Simulation summary

According to r²SCAN, HfTi$_{2}$V$_{6}$Mn$_{3}$ in No. 71 has a formation energy of -0.03 eV atom⁻¹.
At the r2SCAN+D3(BJ)-ATM level, CsLuRuH$_{6}$ in No. 216 (remark: without LO-TO splitting) shows a highest-frequency Γ mode without LO–TO splitting of 1757 cm-1.
According to r2SCAN+SOC, AlInGa2N2As2 in Pm (+4.5% biaxial strain in the (001) plane) has a V/N of 18.3 Å3/atom.
According to EAM (force field), TiNiCuAl in F-43m (-1% biaxial strain in the (001) plane) (remark: without LO-TO splitting) has a highest-frequency Γ mode without LO–TO splitting of 257 cm-1.
According to r²SCAN, W$_{8}$NbMo in No. 2 (-4.5% biaxial strain in the (001) plane) has a unit cell dimension a of 5.035 angstrom, a lattice parameter b of 5.036 angstrom, a cell parameter along the c axis of 6.518 angstrom, a crystallographic density D$_{x}$ of 18.05 g/cc, a mean nearest-neighbour (NN) spacing of 2.632 angstrom and a d$_{min}$(Nb–first shell) of 2.642 angstrom.
At the PET-MAD-S 1.6+D3(BJ) (machine-learned potential) level, Zn$_{2}$PAt in No. 122 shows a Hill-averaged shear modulus G$_{H}$ of 19.93 GPa, a VRH-averaged elastic modulus E of 52.12 GPa, a C$_{11}$ of 60.80 GPa, a C$_{12}$ of 33.01 GPa, a C$_{13}$ of 38.28 GPa and a C$_{33}$ of 68.19 GPa.
According to PET-OMAD-S (machine-learned potential), rock-salt PbSe in Fm-3m has a V/N of 28.4 Å3/atom. Experiment gives PbSe (Fm-3m) a volume of 28.67 Å³/atom (298 K, diffraction).
At the GGA-PBEsol level, BiAlF$_{6}$ in No. 148 (at 8 GPa) shows a V/N of 11.8 Å3/atom.
According to PET-OMat-S (machine-learned potential), VTi$_{2}$SiC$_{4}$ in No. 156 (-1% uniaxial strain along [11-20]) has a V/N of 12.1 Å3/atom.
At the r²SCAN level, ordered BaRhSi$_{1.5}$Ge$_{1.5}$ in No. 5 (-1.5% uniaxial strain along [001]) (remark: without LO-TO splitting) shows a highest-frequency Γ mode without LO–TO splitting of 337 cm-1.
At the GGA-PBEsol level, Ca$_{8}$AgAu$_{3}$ in No. 89 (remark: without LO-TO splitting) shows a highest-frequency Γ mode without LO–TO splitting of 190 cm-1.
At the PBEsol+SOC level, Ti$_{3}$TaC$_{2}$As$_{2}$ in No. 156 (remark: doubtful: it includes the strain energy of another functional's geometry) shows a formation energy of -0.92 eV atom⁻¹.
According to GGA-PBEsol, LaScInN$_{3}$ in No. 10 has a calculated E$_{gap}$ of 0.30 eV.
At the GGA-PBEsol level, HfZr$_{2}$CN$_{2}$ in No. 107 shows an electrical resistivity at 300 K of 12.6 μΩ cm.
According to GGA-PBEsol, GeTiO$_{4}$ in No. 9 (+2% biaxial strain in the (100) plane) has a softest optical mode frequency at q = 0 (negative if unstable) of 18.64 cm-1.
At the EAM (force field) level, Ta$_{2}$TiCo$_{9}$ in No. 164 (+3% biaxial strain in the (0001) plane) (remark: without LO-TO splitting) shows a highest-frequency Γ mode without LO–TO splitting of 324 cm-1.
At the r2SCAN+D3(BJ)-ATM level, ordered Zr$_{0.5}$Ti$_{1.5}$N$_{2}$O in No. 38 shows a mean high-frequency relative permittivity of 7.130 and a static refractive index n(0) averaged over directions of 2.670.
At the GGA-PBEsol level, Sc$_{2}$RuZn$_{2}$ in No. 139 shows a C$_{44}$ of 65.56 GPa, a direction-averaged ω$_{p}$ of 4.388 eV, an intraband plasma frequency ω$_{p}$ (E ∥ ab) of 3.710 eV, an intraband plasma frequency ω$_{p}$ (E ∥ c) of 5.498 eV, a ρ$_{0λ}$ averaged over transport directions of 17.52 10⁻¹⁶ Ω m² and an in-plane ρ$_{0}$ × λ (⊥ c) of 25.23 10⁻¹⁶ Ω m².
According to GGA-PBEsol, Ca2FeCo3Si4 in C222 has a K$_{0}$ of 122 GPa.
At the r²SCAN level, GeSiC in No. 44 (+3% uniaxial strain along [100]) shows a V/N of 14.5 Å3/atom.
According to r2SCAN+D3(BJ), TiZr$_{2}$Se$_{3}$S$_{3}$ in No. 1 has a formation energy of -1.62 eV atom⁻¹.
According to PBEsol on HSE06 bands + spin-orbit coupling, wurtzite InN in No. 186 (-1.5% uniaxial strain along [1-100]) has a 300 K electron mobility averaged over x, y and z of 5492 cm2/V·s, a μ$_{n}$ (∥ stress, 300 K) of 5390 cm2/V·s, a mean electron mobility transverse to the applied stress at room temperature of 5542 cm2/V·s, an isotropically averaged hole mobility (T = 300 K) of 96.04 cm2/V·s, a μ$_{p}$ (∥ stress, 300 K) of 184.6 cm2/V·s and a mean transverse hole mobility μ$_{h}$ (⊥ loading axis, T = 300 K) of 51.76 cm2/V·s. In the lab, InN (wurtzite, P63mc) shows an electron mobility of 3200 cm²/(V s) (298 K, low doping). In the lab, unstrained InN (wurtzite, P63mc) shows a hole mobility of 30 cm²/(V s) (300 K).
According to r2SCAN+D3(BJ), ZrP$_{2}$O$_{6}$F$_{2}$ in No. 164 (+2% biaxial strain in the (0001) plane) (remark: doubtful) has a cell parameter along the c axis of 5.551 angstrom and a (0001) out-of-plane strain of -4.445 %.
At the r²SCAN level, GdPt$_{5}$Al$_{2}$ in No. 139 (remark: without LO-TO splitting) shows a highest-frequency Γ mode without LO–TO splitting of 350 cm-1.